First-principles data

OFR2 gives GaHf2Ni4Zn in P312 a D(E) averaged from about 0.4 eV below to about 0.4 eV above EF of 0.583 states/eV per atom.
MACE-MPA-0 (machine-learned potential) predicts that Bi3FeO7 in C2221 (remark: not the ground state) has a lowest q = 0 optical phonon frequency ν_opt (minus sign if imaginary) of -167.6 cm-1.
WC gives cubic lead scandium niobate a theoretical energy gap of 2.51 eV. When Pb2ScNbO6 (alloy, Pm-3m) is measured, the band gap is 3.2 eV (optical absorption edge).
DFT-PBEsol predicts that Ir3Mn4Ni in I4/mmm has a D(E) averaged from about 0.2 eV below to about 0.2 eV above EF of 0.942 states/eV per atom, a degree of spin polarisation around EF of 25.57 %, a maximum local spin moment of 3.306 μ_B, a spin-orbit-induced magnetic anisotropy energy (positive for an easy axis) of -0.318 meV atom⁻¹, a MAE per unit volume (positive for easy-axis anisotropy) of -3.879 MJ/m³ and an orbital moment m_orb of the most strongly magnetic element of 0.071 μ_B.
r2SCAN+rVV10 predicts that Ge2SSe in Pmn21 (+1.6% biaxial strain in the (010) plane) (remark: doubtful) has an electron effective mass of 0.31 m_e.
DFT-HSE06 predicts that Co2O3 in Ia-3 (on the lattice of Mn2O3) has a maximum local spin moment of 1.968 μ_B.
DFT (LDA) predicts that BaCo2Si in P63/mmc (-3.6% biaxial strain in the (0001) plane, other dimensions held) (remark: doubtful) has an energy difference ΔE with respect to the unstrained lattice of 42.28 meV atom⁻¹ and a ⟨σ∥⟩ (tension positive) of -11.30 GPa.
mBEEF predicts that Ga2Pd3SnSr3 in Imm2 has a D(E) averaged from about 0.4 eV below to about 0.4 eV above EF of 0.453 states/eV per atom.
MS2 gives NbW in Cmmm a theoretical energy gap of 0.00 eV.
DFT-PBEsol gives chalcopyrite silver thiogallate (+1.6% biaxial strain in the (110) plane) an electron effective mass of 0.13 m_e.
DFT (LDA) predicts that Ni2Si2V in I4/mmm has a D(E) averaged from about 0.2 eV below to about 0.2 eV above EF of 0.863 states/eV per atom and a maximum local spin moment of 0.000 μ_B.
DFT-PBEsol predicts that Ga2Hg2Sr in P4/nmm has a D(E) averaged from about 0.2 eV below to about 0.2 eV above EF of 0.354 states/eV per atom.
DFT-HSE06 gives Fe2Ga2O5 in P-3m1 a total magnetic moment per atom of 0.90 Bohr magnetons per atom.
r2SCAN+D3(BJ) gives IFCl2 in P-1 an E_form of -0.77 eV per atom.
DFT-PBEsol gives AuGe2Sr in Cmcm a cell volume per atom of 22.5 Å³/atom.
rMS-RPBEl predicts that Fe2MnNi7Pd2 in Pmm2 (+3% biaxial strain in the (001) plane, other dimensions held) has a D(E) averaged from about 0.4 eV below to about 0.4 eV above EF of 0.645 states/eV per atom, a degree of spin polarisation around EF of -49.62 % and a maximum local spin moment of 3.742 μ_B.